Simulation summary

Formula & Space group & Case & Theory & Remark & Result & experiment \\
\hline
beta-Zr$_2$N$_2$S & - & - & r2SCAN meta-GGA & - & volume 14.6 Å³/atom & volume 14.47 Å³/atom (diffraction) \\
NiFe2O4 & P4122 & (211) surface & r2SCAN+U & may be polar & surface energy 1.60 J/m2 & - \\
CuCdGaS$_3$ & #8 & (010) slab & r2SCAN meta-GGA & - & surface energy 0.44 J/m2 & - \\
W2C & P-31m & (10-11) surface & r2SCAN meta-GGA & - & work function 4.01 eV & W2C (phase not stated): work function 3.8 eV \\
Ca$_5$Si$_3$ & #140 & (102) slab & r2SCAN meta-GGA & - & surface energy 0.82 J/m2 & - \\
Ca2Rh5B4 & Fmmm & (133) surface & r2SCAN meta-GGA & - & surface energy 1.86 J/m2 & - \\
NiGa$_2$ & #139 & (101) slab, without spin polarization & r2SCAN+rVV10 & - & work function 4.51 eV & - \\
Cu$_2$CoTeO$_6$ & #24 & - & r2SCAN+U & - & net magnetic moment 0.00 μB/atom & - \\